Calculated properties

formula & symmetry & lab value & theory & result \\
\hline
monoclinic lithium actinium chromium oxide LiAc3Cr2O9 & C2 & - & r2SCAN+U & band gap pressure coefficient -4.5 meV/GPa; calculated ∂Eg/∂(ln V) 0.72 eV; calculated dE_g^dir/d ln V 0.64 eV; log-log slope of magnetic moment versus volume 0.30; K 161 GPa \\
tetragonal magnesium titanium oxide MgTiO3 & I4/mcm & MgTiO3 (R-3): bulk modulus = 161 GPa (single crystal, high-pressure single-crystal X-ray diffraction) & r²SCAN & band gap pressure coefficient 4.3 meV/GPa; calculated ∂Eg/∂(ln V) -0.84 eV; calculated dE_g^dir/d ln V -1.07 eV; K 194 GPa \\
monoclinic SrLaNiRuO6 & Pc & - & r2SCAN+U & band gap pressure coefficient -5.2 meV/GPa; calculated ∂Eg/∂(ln V) 0.83 eV; calculated dE_g^dir/d ln V 0.43 eV; log-log slope of magnetic moment versus volume 0.13; K 160 GPa \\
rhombohedral Cs2SrP2O6 & R-3m & - & r²SCAN & band gap pressure coefficient 71.2 meV/GPa; calculated ∂Eg/∂(ln V) -4.37 eV; calculated dE_g^dir/d ln V -4.73 eV; K 61.4 GPa \\
tetragonal strontium manganese phosphide SrMn2P2 & I4/mmm & - & r²SCAN & band gap pressure coefficient -44.8 meV/GPa; calculated ∂Eg/∂(ln V) 2.45 eV; calculated dE_g^dir/d ln V 2.23 eV; log-log slope of magnetic moment versus volume 0.47; K 54.7 GPa \\
orthorhombic strontium bismuth oxide Sr2Bi2O7 & Imma & - & r²SCAN & band gap pressure coefficient 36.9 meV/GPa; calculated ∂Eg/∂(ln V) -4.33 eV; calculated dE_g^dir/d ln V -5.06 eV; K 117 GPa \\
monoclinic Rb5SiO4(OH) & C2/m & - & r²SCAN & band gap pressure coefficient 185 meV/GPa; calculated ∂Eg/∂(ln V) -6.03 eV; calculated dE_g^dir/d ln V -5.80 eV; K 32.6 GPa \\
orthorhombic zinc nickel hafnium oxide ZnNiHfO4 & Imma & - & r2SCAN+U & band gap pressure coefficient 23.0 meV/GPa; calculated ∂Eg/∂(ln V) -3.82 eV; calculated dE_g^dir/d ln V -3.81 eV; log-log slope of magnetic moment versus volume 0.01; K 166 GPa \\
triclinic C8H12BrNO3 & P1 & - & r2SCAN+rVV10 & band gap pressure coefficient -65.5 meV/GPa; calculated ∂Eg/∂(ln V) 0.75 eV; calculated dE_g^dir/d ln V 0.65 eV; K 11.5 GPa \\
monoclinic barium platinum oxide Ba6PtO5 & C2/m & - & r²SCAN & band gap pressure coefficient -29.1 meV/GPa; calculated ∂Eg/∂(ln V) 1.88 eV; calculated dE_g^dir/d ln V 1.76 eV; K 64.4 GPa \\
Mn2GeSe4 & I-42m & - & r2SCAN+rVV10 & band gap pressure coefficient -47.9 meV/GPa; calculated ∂Eg/∂(ln V) 1.46 eV; calculated dE_g^dir/d ln V 2.13 eV; log-log slope of magnetic moment versus volume 0.18; K 30.6 GPa \\
trigonal Fe2O(CO3)2 & P321 & - & r2SCAN+U & band gap pressure coefficient 8.4 meV/GPa; calculated ∂Eg/∂(ln V) -0.06 eV; calculated dE_g^dir/d ln V 0.00 eV; log-log slope of magnetic moment versus volume 0.02; K 7.3 GPa \\
Sr2MnTe2F2 & P-4m2 & - & r²SCAN & band gap pressure coefficient -7.0 meV/GPa; calculated ∂Eg/∂(ln V) 0.33 eV; calculated dE_g^dir/d ln V 0.25 eV; log-log slope of magnetic moment versus volume 0.20; K 47.1 GPa \\
orthorhombic lead titanium oxide Pb15TiO17 & Pmm2 & - & r2SCAN+rVV10 & band gap pressure coefficient -129 meV/GPa; calculated ∂Eg/∂(ln V) 3.76 eV; K 29.1 GPa \\
monoclinic lithium protactinium chloride LiPaCl6 & C2/m & - & r2SCAN+rVV10 & band gap pressure coefficient 4.5 meV/GPa; calculated ∂Eg/∂(ln V) -0.07 eV; calculated dE_g^dir/d ln V -0.11 eV; K 14.7 GPa \\
monoclinic barium scandium selenide BaScSe3 & C2/m & - & r2SCAN+rVV10 & band gap pressure coefficient -35.1 meV/GPa; calculated ∂Eg/∂(ln V) 1.21 eV; calculated dE_g^dir/d ln V 0.68 eV; K 34.5 GPa \\